Computed values

[GFN1-xTB (tight binding)] ordered In0.5Ga0.5P (Pmn2_1, #31), +4.5% shear strain between [001] and [100]: E_strain = 4.057 meV atom⁻¹, shear stress σ_s = 1.197 GPa
[PBEsol] ScBN2 (P4/mmm, #123), at 6 GPa: average DOS within approximately ±0.2 eV of the Fermi level = 0.148 states/eV per atom
[MACE-MPA-0 (machine-learned potential)] VSnS4 (Imma, #74): G_H = 23.82 GPa, Young's modulus (Voigt–Reuss–Hill average) = 59.80 GPa
[PBEsol] YLaAl2O6 (P2_1/c, #14): mean atomic volume = 13.1 Å3/atom
[PW91] AgNbS3 (R3c, #161): calculated minimum vertical band gap = 0.474 eV
[PBE] AlB2-type ZrB2, -1.2% biaxial strain in the (0001) plane: mean atomic volume = 10.1 Å3/atom [expt.: unstrained ZrB2 (P6/mmm): volume 10.18 Å³/atom (diffraction)]
[PBE] Ga2Al2NAs3 (Cm, #8): mean atomic volume = 20.2 Å3/atom
[LDA] orthorhombic GeS (Pnma): mean atomic volume = 18.9 Å3/atom [expt.: volume 20.48 Å³/atom (diffraction)]
[rigid-ion Morse (force field)] ZrSi2O6 (C222, #21), -3% uniaxial strain along [010]: mean atomic volume = 17.6 Å3/atom
[LDA] WC-type MoN (remark: without LO-TO splitting): ω_max(Γ) = 531 1/cm
[LDA] RbBiF4 (R-3m, #166): hole eff. mass (directional harmonic avg.) = 2.748 m0, G_H = 24.17 GPa, Young's modulus (Voigt–Reuss–Hill average) = 64.17 GPa, C11 = 108.3 GPa, C12 = 57.02 GPa
[MACE-MPA-0+D3(BJ) (machine-learned potential)] Mg3Zn2O5 (R-3m), -4.5% biaxial strain in the (0001) plane: mean atomic volume = 9.0 Å3/atom
[r²SCAN] rock-salt KCl (Fm-3m), at 2 GPa: cell parameter a = 6.116 angstrom, volumetric mass density = 2.164 g/cm3, nearest-neighbor distance averaged over all atoms = 3.058 angstrom, minimum first-shell distance around Cl = 3.058 angstrom, distance from Cl to its farthest first-shell neighbor = 3.058 angstrom, volume change = -8.011 % [expt.: KCl (Fm-3m) at ambient pressure: a = 6.28 Å (298 K, x-ray diffraction), density 1.988 g/cm³ (directly measured bulk density)]
[LDA] K2SbNbO6 (Pmm2, #25), -2% biaxial strain in the (100) plane: m_e* = 0.24 m0
[PBEsol] NaCl-type HfC, +1% biaxial strain in the (110) plane: mean atomic volume = 12.4 Å3/atom
[PET-OMAD-S (machine-learned potential)] ordered Ba0.5Sr0.5HfS3 (P-6m2, #187): formation energy per atom = -1.78 eV atom⁻¹
[LDA] ordered Cd0.5Zn0.5Ga2O4 (F-43m, #216): m_e* = 0.21 m0
[r²SCAN] MgAl2H8, freestanding sheet, +1.5% biaxial strain in its plane: electron affinity = 2.93 eV
[PBE] LaV4Al8 (I4/mmm, #139): cell parameter a = 9.242 angstrom, unit-cell edge length c = 5.195 angstrom
[SevenNet-l3i5 (machine-learned potential)] Ba3TaTi2O9 (Cmmm, #65): mean atomic volume = 13.6 Å3/atom
[PBEsol] GdB12 (Fm-3m, #225), -1% uniaxial strain along [110]: volumetric mass density = 4.599 g/cm3, nearest-neighbor distance averaged over all atoms = 1.794 angstrom, minimum first-shell distance around B = 1.703 angstrom, distance from B to its farthest first-shell neighbor = 1.782 angstrom, average transverse strain = 0.139 % [expt.: unstrained GdB12 (cubic, Fm-3m): density 4.475 g/cm³ (theoretical density)]
[rev-vdW-DF2] ordered Sn0.5Ge0.5S0.5Te0.5 (R3m, #160): calculated minimum vertical band gap = 0.361 eV
[GFN1-xTB (tight binding)] B4N3P (Imm2, #44): mean atomic volume = 10.2 Å3/atom
[revTPSS] TaWCo6 (Fm-3m, #225) (remark: doubtful: the average over energy may be far from the value at the Fermi level itself, and can even change the other way): average DOS within approximately ±0.2 eV of the Fermi level = 0.881 states/eV per atom